DFT results

Calculations on Ga$_5$AlP$_4$As$_2$ (space group P3m1) (+2% uniaxial strain parallel to [11-20]) with M06-SX yield a calculated minimum direct energy gap of 1.616 eV.
With r²SCAN, we obtain for Li$_5$Se (space group P-62m) (in the Ag$_5$Se lattice) an average nearest-neighbor distance of 2.811 Å and an average Li-site bond length (12 nearest neighbors) of 2.958 Å.
With GGA-PBEsol, we obtain for Rb$_2$FeIr$_3$As$_4$ (space group C222) a formation energy from the elements of -0.4 eV atom⁻¹.
Calculations on Pb3CdSn2Te6 (space group Amm2) with MACE-MPA-0 (machine-learned potential) yield a lowest optical phonon frequency at Γ (imaginary shown as negative) of -37.90 cm⁻¹.
With DD-RSH-CAM+SOC, we obtain for BeZn$_3$Te$_4$ (space group P-4m2) (+1.2% biaxial strain parallel to (100)) a calculated E$_g$ of 2.6 eV.
With SevenNet-l3i5 (machine-learned potential), we obtain for Na$_2$CdSiSeTe$_3$ (space group Cm) a formation energy from the elements of -0.6 eV atom⁻¹.
Calculations on Cd$_2$Si$_2$PSb$_3$ (space group C2) with r²SCAN yield a formation energy from the elements of 0.0 eV atom⁻¹.
With RS-DDH, we obtain for RbMgSbI$_6$ (space group P312) a calculated E$_g$ of 3.8 eV.
With HSE06+D3(BJ), we obtain for MgV$_2$I$_6$ (space group C2/m) a calculated E$_g$ of 3.5 eV.
Calculations on Ta$_2$WTi$_2$ (space group I4mm) with r2SCAN+SOC yield an electronic DOS in a window of about ±0.2 eV centered on the Fermi energy of 1.614 states/eV per atom.
With GGA-PBEsol, we obtain for CuSn (space group P6/mmm) a volume per atom of 19 Å³/atom. In experiments on CuSn (P63/mmc), the volume is 19.33 Å³/atom (diffraction).
Calculations on zirconium germanate (ZrGeO$_4$) (space group Cmmm) with SevenNet-0 (machine-learned potential) yield a lowest optical phonon frequency at Γ (imaginary shown as negative) of 134.8 cm⁻¹.
Calculations on CuZnIn (space group F-43m) with SG4 yield an electronic DOS in a window of about ±0.2 eV centered on the Fermi energy of 0.328 states/eV per atom and a mean carrier speed at the Fermi energy of 12.86 10⁵ m/s.
Calculations on RhZn2Al6 (space group P-62m) with GGA-PBEsol (remark: doubtful) yield an electronic DOS in a window of about ±0.2 eV centered on the Fermi energy of 0.365 states/eV per atom.
With RPA@r2SCAN, we obtain for MgTi$_2$C (space group R3m) a formation energy from the elements of -0.5 eV atom⁻¹.
Calculations on Hf$_4$ZrS$_6$Se$_4$ (space group P3m1) with r2SCAN+D3(BJ) yield an a of 3.685 Å, a unit cell dimension c of 30.04 Å, a crystal density of 6.175 g/cm^3 and an average nearest-neighbor distance of 2.579 Å.
With LDA, we obtain for fluorite-type PtSn$_2$ a volume per atom of 22 Å³/atom. As measured, it has a volume of 22.25 Å³/atom (diffraction).
Calculations on CaMg$_5$As$_4$ (space group P-3m1) with mBEEF yield a m$_h$* (harmonic average over directions) of 0.300 m₀.
Calculations on Y$_5$Ta$_2$O$_{12}$ (space group C2/m) with HLE17 (remark: doubtful: a missing or small moment may come from starting with too little spin, or none) yield an electronic DOS in a window of about ±0.4 eV centered on the Fermi energy of 0.076 states/eV per atom.
Calculations on Y$_2$ZnGeN$_4$ (space group I-4) with PET-OMAD-S (machine-learned potential) yield a G$_{Hill}$ of 24.64 GPa, a Young's modulus (Voigt–Reuss–Hill average) of 69.71 GPa, an elastic stiffness c11 of 163.6 GPa, an elastic stiffness c12 of 125.3 GPa, an elastic stiffness c13 of 125.4 GPa and an elastic stiffness c33 of 150.2 GPa.
With GGA-PBEsol, we obtain for MoInZn$_2$ (space group P4/mmm) a volume per atom of 17 Å³/atom.
With r²SCAN, we obtain for ZrNbAl$_4$ (space group F-43m) (remark: without LO-TO splitting) a highest-frequency Γ mode without LO–TO splitting of 524 cm⁻¹.
Calculations on TaPd2Ni (space group P4/mmm) (-1.2% biaxial strain in the (001) plane) with HSE03 yield a net magnetization of 0.3 μ_B/atom.
With HSE, we obtain for GdIrSi$_3$ (space group I4mm) a calculated E$_g$ of 0.0 eV.
With GGA-PBEsol, we obtain for CrB4 (space group Immm) (+1.6% biaxial strain in the (001) plane) a volume per atom of 7 Å³/atom. Experimentally, unstrained CrB4 (Immm) has a volume of 7.48 Å³/atom (293 K, diffraction).
Calculations on Li$_2$ZnGeTe$_4$ (space group I-4) with SCAN+rVV10 yield a m$_h$* (harmonic average over directions) of 0.331 m₀.
With MACE-MPA-0 (machine-learned potential), we obtain for Cu$_3$UO$_4$ (space group I4/mmm) (remark: doubtful: it relaxed to a cell whose proportions differ from the given one's by over 8%) a volume per atom of 12 Å³/atom.
With r2SCAN+SOC, we obtain for Zr$_3$C$_2$ (space group P-3m1) a volume per atom of 16 Å³/atom.
Calculations on Fe$_3$Zn (space group Pm-3m) with GGA-PBEsol (remark: without LO-TO splitting) yield a highest-frequency Γ mode without LO–TO splitting of 306 cm⁻¹.
Calculations on RuPtO$_4$ (space group Cmmm) (external pressure of 2 GPa) with optPBE-vdW yield a lowest optical phonon frequency at Γ (imaginary shown as negative) of -51.67 cm⁻¹.
Calculations on Al$_3$SbAs$_2$ (space group I-4m2) with r2SCAN+D3(BJ) yield a formation energy from the elements of -0.5 eV atom⁻¹.
Calculations on BaCuAs$_2$ (space group Cmcm) (ε$_{biax}$ = -1.5% in the (001) plane, all other strains zero) with GGA-PBEsol yield an electronic DOS in a window of about ±0.2 eV centered on the Fermi energy of 0.326 states/eV per atom, an E(ε) − E(0) of 5.055 meV/atom and an average in-plane stress (σ$_{xx}$ + σ$_{yy}$)/2 (tensile > 0) of -2.543 GPa.